Within r2SCAN+D3(BJ)-ATM, tetragonal RbP3 in I4/mcm is found to have a volume per atom of 32.6 Å³ per atom.
rhombohedral InScSSe in R3m was studied in GGA-PBEsol, where its volume per atom equals 22.9 Å³ per atom.
Within r²SCAN, MgGeP2 in Pna21 is found to have a volume per atom of 22.1 Å³ per atom.
Within GGA-PBEsol, tetragonal SnPd2Au in I-4m2 is found to have a volume per atom of 16.5 Å³ per atom.
Co4Ag in Immm was studied in GGA-PBEsol, where its volume per atom equals 11.8 Å³ per atom.
AlB2N3 in P3m1 (at 2.5 GPa) was studied in LDA, where its volume per atom equals 7.2 Å³ per atom.
tetragonal CaCsP in P4/nmm (at 2 GPa) was studied in PET-MAD-S 1.6 (machine-learned potential), where its volume per atom equals 32.4 Å³ per atom.
monoclinic AgLuSrSe3 in C2/m was studied in PET-MAD-S 1.6 (machine-learned potential), where its volume per atom equals 25.6 Å³ per atom.
rhombohedral CsBrF6 in R-3m was studied in SG4, where its volume per atom equals 20.3 Å³ per atom. Experimentally, CsBrF6 (R-3) has a volume of 17.48 Å³/atom (diffraction).
Within PET-OMat-S+D3(BJ) (machine-learned potential), hexagonal AlBa3N3 in P63/m is found to have a volume per atom of 22.8 Å³ per atom.
Within MACE-MPA-0 (machine-learned potential), NaZr2AsTe2 in R-3m is found to have a volume per atom of 25.5 Å³ per atom.
orthorhombic BePb2S3 in Immm was studied in r²SCAN, where its volume per atom equals 21.8 Å³ per atom.
trigonal Al2GaScN4 in P3m1 (-0.5% uniaxial strain along [0001]) was studied in mBEEF, where its volume per atom equals 11.6 Å³ per atom.
Within PET-OMat-S (machine-learned potential), B2NP in R3m is found to have a volume per atom of 8.8 Å³ per atom.
Within AM05, hexagonal CrAs2 in P63/mmc is found to have a volume per atom of 16.7 Å³ per atom.
orthorhombic NiSi in Pnma (+4.5% biaxial strain in the (001) plane) was studied in r²SCAN, where its volume per atom equals 12.4 Å³ per atom. Measurements on unstrained NiSi (Pnma) find a volume of 12.15 Å³/atom (diffraction).
orthorhombic HgCdMgSe3 in Imm2 was studied in GGA-PBEsol, where its volume per atom equals 27.7 Å³ per atom.
Within HSE06, tetragonal Ag2Mg2Ca in I4/mmm is found to have a volume per atom of 23.9 Å³ per atom.
Within r²SCAN, Al2TeSe4 in I4/m is found to have a volume per atom of 26.9 Å³ per atom.
rhombohedral ordered Sn0.4Si0.6 in R3m was studied in r²SCAN, where its volume per atom equals 25.8 Å³ per atom.
hexagonal InAuTi4C2 in P-6m2 was studied in GGA-PBEsol, where its volume per atom equals 14.1 Å³ per atom.
rhombohedral Ga5N2P3 in R3m was studied in PET-MAD-S 1.6+D3(BJ) (machine-learned potential), where its volume per atom equals 16.3 Å³ per atom.
Within r2SCAN+rVV10, tetragonal PdTa in P4/nmm (+3% biaxial strain in the (001) plane) is found to have a volume per atom of 16.8 Å³ per atom.
Within GGA-PBEsol, calcite-type ZnCO3 (-3% biaxial strain in the (11-20) plane) is found to have a volume per atom of 9.0 Å³ per atom. When unstrained ZnCO3 (R-3c) is measured, the volume is 9.39 Å³/atom (diffraction).